{"formula": "SnGe3(SeO3)8", "sg": "P-1", "xc": "r²SCAN+rVV10", "density [g/cm3]": 4.37, "decomposition energy ΔEd (compound minus competing phases) [meV per atom]": 6, "E_coh [eV atom⁻¹]": 4.11}
{"formula": "LiV3O8", "sg": "P21/m", "xc": "r2SCAN", "volume per atom [Å³/atom]": 11.2, "observed": "volume = 11.48 Å³/atom (diffraction)"}
{"formula": "CoNi6N", "sg": "R-3", "case": "(0001) face", "xc": "r2SCAN", "work function Φ [eV]": 5.20}
{"formula": "Pt2Si", "sg": "P-62m", "xc": "r2SCAN", "density [g/cm3]": 15.90, "E_coh [eV atom⁻¹]": 5.99, "N(EF) [per eV per atom]": 0.182, "observed": "density = 16.271 g/cm³ (β, Fe2P type, X-ray density)"}
{"formula": "CrTe3", "sg": "P-1", "xc": "r²SCAN+D4", "volume per atom [Å³/atom]": 29.0}
{"formula": "SnO", "sg": "Pca21", "case": "interstitial H", "xc": "the study of a defect (r²SCAN+rVV10, against HSE06's band edges)", "defect formation energy for a midgap Fermi level, minimized over the allowed atomic chemical potentials [eV]": 1.38}
{"formula": "Mg7Cd8SnSi16P32", "sg": "P2", "xc": "r²SCAN, without spin-orbit coupling, over all directions", "conduction-band effective mass [mₑ]": 0.42}
{"formula": "Li2Pr2Ge3", "sg": "Cmcm", "xc": "r2SCAN", "remark": "4f levels left out", "computed bandgap [eV]": 0.00}
{"formula": "Ca2HfTiO6", "sg": "R3", "xc": "r2SCAN", "ΔHf [eV atom⁻¹]": -3.54}
{"formula": "Cr2TiO8", "sg": "P213", "xc": "r²SCAN+rVV10", "volume per atom [Å³/atom]": 14.2}
{"formula": "Ba8Sr7Hg(O2)16", "sg": "P1", "xc": "r2SCAN", "net magnetic moment μ [μB/atom]": 0.00}
{"formula": "NaBiO3", "sg": "P-1", "xc": "r²SCAN+rVV10", "incompressibility [GPa]": 65}